When CsCl-type cesium auride (space group Pm-3m, #221) (+2.4% strain along [001], no Poisson relaxation) is calculated with SevenNet-l3i5+D3(BJ) (machine-learned potential) (remark: without LO-TO splitting), the highest Γ-point phonon frequency is 57 cm-1.

We ran optB88-vdW on VMoS2Se2 (space group P3m1) (+1.5% biaxial strain in the (0001) plane) and found that its spin polarisation of the electronic states near the Fermi level is -47.15 % and its highest spin moment of any atom is 0.732 Bohr magnetons.

When Sc2HfNbAg4 (space group Pmm2, #25) is calculated with GGA-PBEsol, the calculated density is 8.998 g/cm3, the average nearest-neighbour interatomic distance is 2.877 Å, the unit-cell parameter a is 2.993 Å, the lattice parameter b is 4.791 Å, the cell parameter along the c axis is 10.20 Å and the mean distance d_avg of the 12 nearest atoms from the Hf site is 2.986 Å.

When Rb4Br3Cl (space group Im-3m) is calculated with GGA-PBEsol, the formation enthalpy is -1.86 eV per atom.

When rutile titanium dioxide (+2% [001] uniaxial strain) is calculated with GGA-PBEsol, the cell volume per atom is 10.4 Å³/atom. Measurements on unstrained TiO2 (P42/mnm) find a volume of 10.39 Å³/atom (diffraction).

When zinc-blende GaAs (space group F-43m) is calculated with GGA-PBEsol, the Voigt–Reuss–Hill shear modulus is 41.79 GPa, the Young's modulus (Voigt–Reuss–Hill average) is 103.8 GPa, the c11 is 106.0 GPa, the c12 is 47.33 GPa and the c44 is 52.96 GPa. Measurements on GaAs (F-43m) find a shear modulus of 46.6 GPa, a Young's modulus of 119 GPa (single crystal), a C11 of 118.8 GPa (single crystal, 300 K), a C12 of 53.8 GPa (zinc blende, 300 K) and a C44 of 59.4 GPa (zinc blende).

When ordered Ge1.5Sn1.5N4 (space group P-6, #174) is calculated with LAK, the theoretical direct band gap is 1.264 eV.

When Sr2RuNbO6 (space group I4/m, #87) (under biaxial strain of -1.5% in the (001) plane, other dimensions fixed) is calculated with GGA-PBE, the DOS near EF (about ±0.2 eV) is 0.328 states/eV per atom, the spin polarisation of the electronic states near the Fermi level is -85.25 %, the highest spin moment of any atom is 0.765 Bohr magnetons, the strain energy Es is 7.646 meV atom⁻¹ and the average in-plane stress (σxx + σyy)/2 (tensile > 0) is -6.165 GPa.

When AgF (space group Pm-3m) (-2% biaxial strain in the (001) plane) is calculated with PET-OMat-S (machine-learned potential) (remark: without LO-TO splitting), the highest Γ-point phonon frequency is 145 cm-1. Experimentally, unstrained AgF (NaCl structure, Fm-3m) has a zone-centre TO phonon of 5.1 THz, or 170 cm⁻¹.

We ran MACE-MPA-0 (machine-learned potential) on Ga2AlInAsBi3 (space group Cm, #8) and found that its cell volume per atom is 31.9 Å³/atom.

When rocksalt lead selenide (space group Fm-3m, #225) is calculated with r²SCAN (remark: doubtful: it includes the strain energy of another functional's geometry), the formation enthalpy is -0.67 eV per atom. When PbSe (Fm-3m) is measured, the formation enthalpy is -102.9 kJ/mol (298 K).

When Ge3As4 (space group I-43d, #220) (+1.6% isotropic strain within the (001) plane) is calculated with GGA-PBEsol, the strain energy Es is -0.061 meV atom⁻¹ and the average in-plane stress (σxx + σyy)/2 (tensile > 0) is 0.018 GPa.

When AgCu (space group P3m1, #156) (-0.75% isotropic strain within the (11-20) plane) is calculated with EAM (force field), the cell volume per atom is 14.5 Å³/atom.

When ScIrPd (space group Imma) is calculated with GGA-PBEsol (remark: doubtful: it includes the strain energy of another functional's geometry), the formation enthalpy is -0.63 eV per atom.

We ran vdW-DF-cx on ScNaF4 (space group R-3m, #166) (+1.6% [0001] uniaxial strain) and found that its theoretical bandgap energy is 6.13 eV.

We ran DFT-LDA on SRO (space group I4/mcm, #140) and found that its magnetic moment per atom is 0.25 μB/atom. In the lab, SrRuO3 (Pnma) shows a saturation moment per atom of 0.32 μB.

When scandium monosulfide (space group Fm-3m, #225) (using the LaS cell parameters) is calculated with DFT-LDA, the bulk modulus K is 10 GPa.

We ran GGA-PBE on MoCr2Si6 (space group C222, #21) (+1% isotropic strain within the (001) plane) and found that its longest Mo–neighbour distance in the first coordination sphere is 2.622 Å and its out-of-plane strain normal to (001) is -0.525 %.

We ran DFT-LDA on Li3Zn (space group Fm-3m, #225) and found that its bulk modulus K is 29 GPa.

When GeSi5 (space group P3m1, #156) (at 4 GPa) is calculated with HSE06@PBE, the theoretical direct band gap is 2.003 eV.

When ordered In0.25Al0.75 (space group P-6m2, #187) is calculated with WC (remark: doubtful), the DOS near EF (about ±0.2 eV) is 0.433 states/eV per atom and the average electron speed at the Fermi level is 11.62 10⁵ m/s.

When Cu3SbTe4 (space group Pm-3m) is calculated with GGA-PBEsol (remark: without LO-TO splitting), the highest Γ-point phonon frequency is 209 cm-1.

When HfMoCO (space group P3m1) (on the lattice of HfMoCN) is calculated with r²SCAN, the DOS near EF (about ±0.2 eV) is 0.377 states/eV per atom and the average electron speed at the Fermi level is 2.429 10⁵ m/s.

When CdFeSTe (space group Pmmm, #47) is calculated with GGA-PBEsol, the magnetic moment per atom is 0.00 μB/atom.

We ran LAK on HgS (space group P63mc) and found that its cell volume per atom is 27.7 Å³/atom. Experimentally, HgS (F-43m) has a volume of 25.05 Å³/atom (diffraction).

When Zr3S4Se2 (space group P3m1, #156) is calculated with DFT-LDA, the cell volume per atom is 21.9 Å³/atom.

When Ca4CI4 (space group I4/mmm, #139) is calculated with PET-MAD-S 1.6+D3(BJ) (machine-learned potential), the bulk modulus K is 39 GPa.

When LaYNb2O8 (space group I-4, #82) is calculated with RPBE, the theoretical direct band gap is 4.076 eV.

We ran rigid-ion Morse (force field) on BST50 (space group P4/mmm, #123) (+0.75% isotropic strain within the (001) plane) and found that its cell volume per atom is 12.5 Å³/atom.

When Tl2Mn2O3 (space group P43212) is calculated with PBE+U, the magnetic moment per atom is 0.00 μB/atom.

We ran PBE+rVV10L on WTiCV (space group R3m, #160) (remark: doubtful: it includes the strain energy of another functional's geometry) and found that its formation enthalpy is -0.20 eV per atom.

We ran PET-OMat-S (machine-learned potential) on CoZnO2 (space group P3m1, #156) (remark: not the ground state) and found that its cell volume per atom is 12.4 Å³/atom.